DFT results

crystal & space group & case & method & remark & result & expt. \\
\hline
MoVSSe3 & P3m1 & -2% biaxial strain in the (0001) plane & PBE+D3(BJ) & - & lattice parameter a 3.184 Å; length of lattice vector c 12.45 Å; density 6.317 g/cm^3; average nearest-neighbor distance ⟨d$_{NN}$⟩ 2.444 Å; shortest V–X distance (X in the first shell) 2.324 Å; first-shell V bond distance (max.) 2.481 Å & - \\
Gd5GaAl2 & I4/mcm & - & PBE+U & - & lattice parameter a 7.796 Å; length of lattice vector c 14.44 Å & - \\
SnCdSe2 & - & sheet, +3% uniaxial strain along a shortest lattice vector & r2SCAN meta-GGA & - & lattice parameter a 4.147 Å; b-axis length 11.16 Å; average nearest-neighbor distance ⟨d$_{NN}$⟩ 2.637 Å; vertical distance between the top and bottom atoms 3.319 Å; shortest Se–X distance (X in the first shell) 2.606 Å; first-shell Se bond distance (max.) 2.810 Å & - \\
L10 TiAl & - & - & DFT (PBEsol) & - & lattice parameter a 2.796 Å; length of lattice vector c 4.042 Å; density 3.935 g/cm^3; average nearest-neighbor distance ⟨d$_{NN}$⟩ 2.796 Å; shortest Al–X distance (X in the first shell) 2.796 Å; first-shell Al bond distance (max.) 2.827 Å & TiAl (L1_0, P4/mmm): density 3.89 g/cm³; TiAl (tetragonal P4/mmm): a = 2.826, c = 4.074 Å (phase in multiphase Dy-doped Ti-Al alloy, XRD Rietveld refinement) \\
TiCoCu$_{2}$ & P4mm, #99 & at 3 GPa & DFT (PBEsol) & - & lattice parameter a 3.021 Å; length of lattice vector c 5.219 Å; density 8.154 g/cm^3; average nearest-neighbor distance ⟨d$_{NN}$⟩ 2.437 Å; shortest Cu–X distance (X in the first shell) 2.440 Å; first-shell Cu bond distance (max.) 3.021 Å & - \\
NbS$_{2}$Cl$_{2}$ & C2/m, #12 & -2.4% uniaxial strain along [001] & PBE+D3(BJ) & - & lattice parameter a 6.203 Å; b-axis length 11.10 Å; length of lattice vector c 6.440 Å; density 3.629 g/cm^3; average nearest-neighbor distance ⟨d$_{NN}$⟩ 2.323 Å; shortest Nb–X distance (X in the first shell) 2.483 Å & NbS2Cl2 (C2/m): a = 6.278, b = 11.091, c = 6.693 Å (crystal structure determination, on the paper's own axes); unstrained NbS2Cl2 (monoclinic, C2/m): density 3.45 g/cm³ (X-ray density) \\
spinel MnFe2O4 & Fd-3m & - & PBE+U & - & lattice parameter a 8.626 Å & a = 8.5 Å \\
Mg$_{2}$Cu$_{2}$SiGeO$_{8}$ & Imm2, #44 & +3.6% biaxial strain in the (100) plane & DFT (PBEsol) & - & lattice parameter a 5.582 Å; b-axis length 6.146 Å; length of lattice vector c 8.348 Å; density 4.690 g/cm^3; average nearest-neighbor distance ⟨d$_{NN}$⟩ 1.828 Å; shortest Si–X distance (X in the first shell) 1.683 Å & - \\
ZrTi3Si4 & Pm & -2% biaxial strain in the (001) plane & DFT (PBE) & - & lattice parameter a 4.997 Å; b-axis length 3.613 Å; length of lattice vector c 6.795 Å; density 4.699 g/cm^3; average nearest-neighbor distance ⟨d$_{NN}$⟩ 2.488 Å; shortest Si–X distance (X in the first shell) 2.383 Å & - \\
NbMo$_{2}$WSe$_{8}$ & Pmm2, #25 & - & r²SCAN+D3(BJ) & - & lattice parameter a 3.342 Å; b-axis length 12.89 Å; length of lattice vector c 5.792 Å; density 7.324 g/cm^3; average nearest-neighbor distance ⟨d$_{NN}$⟩ 2.535 Å; shortest Mo–X distance (X in the first shell) 2.530 Å & - \\
SiCO$_{4}$ & P2, #3 & -1.2% biaxial strain in the (010) plane & DFT (PBEsol) & - & lattice parameter a 4.892 Å; b-axis length 4.412 Å; length of lattice vector c 7.840 Å; density 3.065 g/cm^3; average nearest-neighbor distance ⟨d$_{NN}$⟩ 1.440 Å; shortest C–X distance (X in the first shell) 1.356 Å & - \\
CrTiHfN3 & P3m1 & -1% biaxial strain in the (0001) plane & DFT (PBE) & - & lattice parameter a 3.062 Å; length of lattice vector c 7.338 Å; density 8.929 g/cm^3; average nearest-neighbor distance ⟨d$_{NN}$⟩ 2.126 Å; shortest Ti–X distance (X in the first shell) 2.139 Å; first-shell Ti bond distance (max.) 2.160 Å & - \\
Cu$_{2}$Se & Pn$\bar{3}$m, #224 & - & DFT-LDA & - & lattice parameter a 5.091 Å; density 5.185 g/cm^3; average nearest-neighbor distance ⟨d$_{NN}$⟩ 2.205 Å & Cu2Se (berzelianite, Fm-3m): density 6.835 g/cm³ (X-ray) \\
RuNbO$_{4}$ & Cmmm, #65 & +2.4% uniaxial strain along [010] & DFT (PBEsol) & - & lattice parameter a 6.519 Å; b-axis length 6.755 Å; length of lattice vector c 3.059 Å; density 6.361 g/cm^3; average nearest-neighbor distance ⟨d$_{NN}$⟩ 2.000 Å; shortest Ru–X distance (X in the first shell) 1.985 Å & - \\
TiTa$_{2}$NbC$_{4}$ & P2/m, #10 & -0.75% biaxial strain in the (001) plane & r2SCAN meta-GGA & - & lattice parameter a 5.394 Å; b-axis length 3.119 Å; length of lattice vector c 5.459 Å; density 10.54 g/cm^3; average nearest-neighbor distance ⟨d$_{NN}$⟩ 2.205 Å; shortest Ta–X distance (X in the first shell) 2.202 Å & - \\
AuHO & Aem2 & -1.6% biaxial strain in the (100) plane & PBE+D3(BJ) & doubtful & lattice parameter a 4.154 Å; b-axis length 6.405 Å; relative change in the (100) interplanar spacing 1.419 % & - \\
Al$_{6}$Se$_{7}$ & P2$_{1}$/m, #11 & +1% biaxial strain in the (100) plane & DFT (PBE) & - & lattice parameter a 8.835 Å; b-axis length 3.862 Å; length of lattice vector c 17.04 Å; density 4.150 g/cm^3; average nearest-neighbor distance ⟨d$_{NN}$⟩ 2.551 Å; shortest Se–X distance (X in the first shell) 2.480 Å & - \\
ScIn$_{2}$YN$_{4}$ & P3m1, #156 & - & r2SCAN meta-GGA & - & lattice parameter a 3.652 Å; length of lattice vector c 10.96 Å; density 5.502 g/cm^3; average nearest-neighbor distance ⟨d$_{NN}$⟩ 2.153 Å; shortest In–X distance (X in the first shell) 2.183 Å; first-shell In bond distance (max.) 2.200 Å & - \\
Sr$_{2}$Zn$_{3}$O$_{5}$ & Immm, #71 & at 4 GPa & DFT (PBE) & - & lattice parameter a 3.335 Å; b-axis length 4.215 Å; length of lattice vector c 18.39 Å; density 5.800 g/cm^3; average nearest-neighbor distance ⟨d$_{NN}$⟩ 2.118 Å; mean bond length between the Sr site and its 8 nearest neighbours 2.656 Å & - \\
Sc$_{3}$InN$_{4}$ & P2$_{1}$/m, #11 & +0.75% uniaxial strain along [100] & r2SCAN meta-GGA & - & lattice parameter a 5.598 Å; b-axis length 3.221 Å; length of lattice vector c 10.64 Å; density 5.367 g/cm^3; average nearest-neighbor distance ⟨d$_{NN}$⟩ 2.247 Å; shortest In–X distance (X in the first shell) 2.309 Å & - \\
high quartz (SiO$_{2}$) & - & +1.2% biaxial strain in the (0001) plane & DFT (PBEsol) & - & lattice parameter a 5.141 Å; length of lattice vector c 5.478 Å; density 2.387 g/cm^3; average nearest-neighbor distance ⟨d$_{NN}$⟩ 1.619 Å; shortest O–X distance (X in the first shell) 1.619 Å; first-shell O bond distance (max.) 1.619 Å & unstrained SiO2 (high-quartz, P6422): a = 5.02, c = 5.48 Å (high-temperature form); unstrained SiO2 (β-quartz, P6222): density 2.53 g/cm³ (high-temperature phase) \\
Sc$_{2}$In$_{3}$GaN$_{6}$ & Cm, #8 & -2.4% biaxial strain in the (001) plane & DFT (PBEsol) & - & lattice parameter a 9.873 Å; b-axis length 4.457 Å; length of lattice vector c 6.455 Å; density 7.177 g/cm^3; average nearest-neighbor distance ⟨d$_{NN}$⟩ 2.160 Å; shortest N–X distance (X in the first shell) 2.086 Å & - \\
Ag$_{2}$I$_{3}$ & R$\bar{3}$c, #167 & at 8 GPa & DFT (PBE) & - & lattice parameter a 6.857 Å; length of lattice vector c 19.96 Å; density 7.311 g/cm^3; average nearest-neighbor distance ⟨d$_{NN}$⟩ 2.869 Å; shortest Ag–X distance (X in the first shell) 2.869 Å; first-shell Ag bond distance (max.) 2.871 Å & - \\
InGaSbCl & P3m1, #156 & at 3 GPa & rev-vdW-DF2 & - & lattice parameter a 3.332 Å; length of lattice vector c 19.74 Å; density 5.982 g/cm^3; average nearest-neighbor distance ⟨d$_{NN}$⟩ 2.822 Å; shortest Cl–X distance (X in the first shell) 2.628 Å; first-shell Cl bond distance (max.) 2.927 Å & - \\
CaCr$_{3}$Ni$_{4}$O$_{12}$ & Im$\bar{3}$, #204 & - & PBE+U & - & lattice parameter a 7.363 Å & - \\
Pb$_{3}$CdS$_{4}$ & Pmmm, #47 & - & r2SCAN meta-GGA & - & lattice parameter a 4.110 Å; b-axis length 5.889 Å; length of lattice vector c 8.289 Å; density 7.136 g/cm^3; average nearest-neighbor distance ⟨d$_{NN}$⟩ 2.861 Å; shortest Cd–X distance (X in the first shell) 2.785 Å & - \\
CuO & P4$_{2}$/mmc, #131 & -2.4% biaxial strain in the (001) plane & DFT (PBEsol) & - & lattice parameter a 2.828 Å; length of lattice vector c 5.201 Å; density 6.352 g/cm^3; average nearest-neighbor distance ⟨d$_{NN}$⟩ 1.921 Å; shortest Cu–X distance (X in the first shell) 1.921 Å; first-shell Cu bond distance (max.) 1.921 Å & unstrained CuO (tenorite, C2/c): density 6.509 g/cm³ (X-ray) \\
In$_{2}$PI & P$\bar{6}$m2, #187 & at 4 GPa & rev-vdW-DF2 & - & lattice parameter a 3.975 Å; length of lattice vector c 17.37 Å; density 5.412 g/cm^3; average nearest-neighbor distance ⟨d$_{NN}$⟩ 2.772 Å; shortest I–X distance (X in the first shell) 3.055 Å; first-shell I bond distance (max.) 3.055 Å & - \\
Ga$_{4}$As$_{3}$P & Cm, #8 & -3% biaxial strain in the (001) plane & DFT (PBEsol) & - & lattice parameter a 14.26 Å; b-axis length 3.834 Å; length of lattice vector c 6.887 Å; density 5.251 g/cm^3; average nearest-neighbor distance ⟨d$_{NN}$⟩ 2.373 Å; shortest Ga–X distance (X in the first shell) 2.347 Å & - \\
PtNiGeSi & Pmn2$_{1}$, #31 & +1.2% biaxial strain in the (001) plane & DFT (PBEsol) & - & lattice parameter a 3.536 Å; b-axis length 5.581 Å; length of lattice vector c 5.776 Å; density 10.33 g/cm^3; average nearest-neighbor distance ⟨d$_{NN}$⟩ 2.404 Å; shortest Ni–X distance (X in the first shell) 2.371 Å & - \\
hexagonal Ge$_{2}$Sb$_{2}$Te$_{5}$ & P$\bar{3}$m1, #164 & - & rVV10 & - & lattice parameter a 4.351 Å; length of lattice vector c 17.34 Å; density 5.998 g/cm^3; average nearest-neighbor distance ⟨d$_{NN}$⟩ 3.047 Å & a = 4.226, c = 17.281 Å (trigonal, single crystal), density 6.441 g/cm³ (trigonal, X-ray density) \\
Sn$_{2}$Si$_{3}$Ge$_{5}$ & I$\bar{4}$m2, #119 & -1.2% biaxial strain in the (001) plane & DFT (PBEsol) & - & lattice parameter a 4.022 Å; length of lattice vector c 29.13 Å; density 4.827 g/cm^3; average nearest-neighbor distance ⟨d$_{NN}$⟩ 2.450 Å; shortest Si–X distance (X in the first shell) 2.414 Å; first-shell Si bond distance (max.) 2.425 Å & - \\